Computed values

ZnPb<sub>5</sub>Se<sub>6</sub> [C2/m, #12], uniaxial [001] strain of +3% by vdW-DF2 → calculated minimum direct band gap 0.868 eV
coesite (SiO<sub>2</sub>), under biaxial strain of -1% in the (100) plane by DFT (PBEsol) → calculated minimum direct band gap 5.868 eV; vs experimental value: unstrained SiO2 (P42/mnm): optical gap 8.75 eV (single crystal, 290 K, optical absorption threshold)
Ti4Ru6Bi2SbAs [Cm], -3% biaxial strain in the (001) plane, other dimensions held by hybrid DFT (HSE06) → calculated minimum direct band gap 0.903 eV
rocksalt ZnS [Fm-3m, #225] by hybrid DFT (HSE06) → calculated minimum direct band gap 3.441 eV; vs experimental value: ZnS (zincblende, F-43m): band gap 3.85 eV (19 K, measured value quoted from literature)
MgLi<sub>2</sub>Br<sub>4</sub> [Cmmm, #65], uniaxial [010] strain of -0.8% by DFT (PBEsol) → calculated minimum direct band gap 4.521 eV
AuAsS [Pca2<sub>1</sub>, #29], under biaxial strain of -1.5% in the (001) plane by MS-PBEl → calculated minimum direct band gap 0.898 eV
Ga<sub>6</sub>InP<sub>3</sub>As<sub>4</sub> [R3m, #160] by DFT (r2SCAN) → calculated minimum direct band gap 1.070 eV
AuCl<sub>3</sub> [P2<sub>1</sub>/c, #14], under biaxial strain of -0.5% in the (001) plane by HSE06+D3 → calculated minimum direct band gap 2.693 eV